Simulation summary

Formula, Symmetry, System, Theory, Remark, Result, experiment
Br6CaNa2Sn, R3, "Hg-on-Na substitution (Hg_{Na}) (site 2 of 2), site fraction 1/6", GGA-PBEsol, doubtful: two programs disagree under PBEsol, largest on-site spin moment 0.363 Bohr magnetons, -
(001) AuCu2 surface, I41/amd, film thickness 5.7 Å, r2SCAN meta-GGA, doubtful, E_vac − E_F 4.78 eV, -
(100) CoGeTi surface, Pnma, film thickness 9.2 Å, HSE06 hybrid DFT, -, DOS near E_F (about ±0.2 eV) 0.101 states/eV per atom, -
(100) CdGeS4Tl2 surface, I-42m, film thickness 3.8 Å, DFT-LDA, -, VBM depth below vacuum 5.80 eV, -
AlGa5P2Sb4, P1, "neutral missing Ga atom (v_{Ga}) (site 3 of 3), supercell size: 24 atoms, reference: pure elements", SOGGA11, doubtful, energy of formation 1.76 eV, -
AuBaLuTe3, Cmcm, -, optPBE-vdW, -, cell volume per atom 32.1 Å³ per atom, -
(100) CaIrNiP2 surface, I-4m2, film thickness 7.9 Å, r2SCAN meta-GGA, -, E_vac − E_F 3.93 eV, -
Sr2InSn, P21/m, -, GGA-PBEsol, -, cell volume per atom 34.3 Å³ per atom, -
Ge3SiTiW, C2, -, rev-vdW-DF2, -, DOS near E_F (about ±0.4 eV) 0.390 states/eV per atom, -
CaNbO8VZr, I-4m2, -, SevenNet-l3i5 (machine-learned potential), -, VRH shear modulus G 36.79 GPa; Young's modulus E in the Hill approximation 100.7 GPa; stiffness matrix element C11 205.2 GPa; stiffness matrix element C12 76.75 GPa; stiffness matrix element C13 83.15 GPa; stiffness matrix element C33 258.1 GPa, -
Zn2TaN3, Cmc21, "(100) surface, 4.9 Å film", HSE06 hybrid DFT, -, calculated energy gap 3.17 eV, "Zn2TaN3 (alloy, P63mc): band gap 2.4 eV (film, UV-Vis absorption)"
(100) AlCo2Ti2 surface, P4/mbm, film thickness 6.8 Å, r2SCAN meta-GGA, -, calculated energy gap 0.00 eV, -
NaY2AgSe4, P2/m, "neutral Ag-on-Se antisite (next to 1 Ag, 2 Na and 3 Y), 32-atom cell, from the pure elements", PET-OMat-S (machine-learned potential), -, energy of formation 3.44 eV, -
Mg4Pd2Sn5, P2/m, "neutral Mg vacancy (next to 4 Pd), 33-atom cell, from the pure elements", r2SCAN meta-GGA, -, energy of formation 1.52 eV, -
BaFe2H6, -, "(10-11) slab, around 9 Å in thickness, indices relative to the ordered structure's axes, outermost H exchanged for Cl", GGA-PBEsol, -, calculated energy gap 0.00 eV, -
La2Pt3PdSn2, P3m1, -, MACE-MPA-0 (machine-learned potential), -, formation energy -0.96 eV/atom, -
Ba2LaO6Ru, R-3, -, r2SCAN meta-GGA, not the ground state, a-axis lattice constant 6.085 Å; unit-cell edge length c 14.68 Å, -
GeS2, Fdd2, "(100) surface, 6.4 Å film", BEEF-vdW, -, VBM depth below vacuum 5.89 eV, -
Co2InY, Pmma, "Al-on-In substitution (Al_{In}), site fraction 1/8", r2SCAN+rVV10, doubtful: it includes the strain energy of another functional's geometry, substitutional energy 0.07 eV, -
Al2NY6, Fm-3m, "neutral missing Al atom (v_{Al}), 36-atom simulation cell", MS-PBEl, -, DOS near E_F (about ±0.4 eV) 0.839 states/eV per atom, -
(10-11) Co2IrSc4 surface, R-3m, film thickness 11.2 Å, GGA-PBEsol, -, E_vac − E_F 2.94 eV, -
In3Sc2Sr, P4/mmm, "neutral antisite Sc on the In sublattice (Sc_{In}) (13-fold site), 24-atom simulation cell", GGA-PBEsol, -, DOS near E_F (about ±0.4 eV) 0.891 states/eV per atom, -
(001) SC16 gallium arsenide surface, Pa-3, film thickness 6.9 Å, HSE06 hybrid DFT, -, electron affinity χ 3.69 eV, GaAs (F-43m): electron affinity 4.07 eV (300 K)
(001) MnP-type nickel monosilicide surface, -, film thickness 8.3 Å, r2SCAN meta-GGA, -, E_vac − E_F 4.55 eV, NiSi (Pnma): work function 4.82 eV
MnO4Pd, C2/m, "free-standing 2D crystal, 1 layer thick", r2SCAN+rVV10, not the ground state, electron affinity χ 6.58 eV, -
(001) tetragonal cerium niobate surface, -, film thickness 11.2 Å, GGA-PBEsol, -, E_vac − E_F 3.53 eV, -
TaTiSi2, R-3m, "(11-20) surface, 7.1 Å film", GGA-PBEsol, -, E_vac − E_F 4.58 eV, -
Pt2NiZn, I4/mmm, "(100) surface, 9.7 Å film", r2SCAN meta-GGA, -, E_vac − E_F 5.03 eV, -
Ca4IrO6, R-3c, "Nb-on-Ir substitution (Nb_{Ir}), site fraction 1/4", r2SCAN meta-GGA, -, net spin magnetisation per cell 2 Bohr magnetons; largest on-site spin moment 0.514 Bohr magnetons, -
Cr3Mn2V3, Pmmm, "Co-on-Cr substitution (Co_{Cr}) (next to 2 Cr and 6 V), site fraction 1/12", r2SCAN meta-GGA, doubtful, spin polarization near the Fermi level -42.47 %; net spin magnetisation per cell 0.519 Bohr magnetons; largest on-site spin moment 2.745 Bohr magnetons, -
AgHfZr2, P4/mmm, -, SevenNet-0 (machine-learned potential), doubtful: it relaxed to a cell whose proportions differ from the given one's by over 8%, formation energy -0.08 eV/atom, -
Ba3Ga2Si2, C2/m, "Al-on-Si substitution (Al_{Si}), site fraction 1/10", GGA-PBEsol, doubtful: it relaxed to a cell whose proportions differ from the given one's by over 8%, DOS near E_F (about ±0.4 eV) 0.554 states/eV per atom, -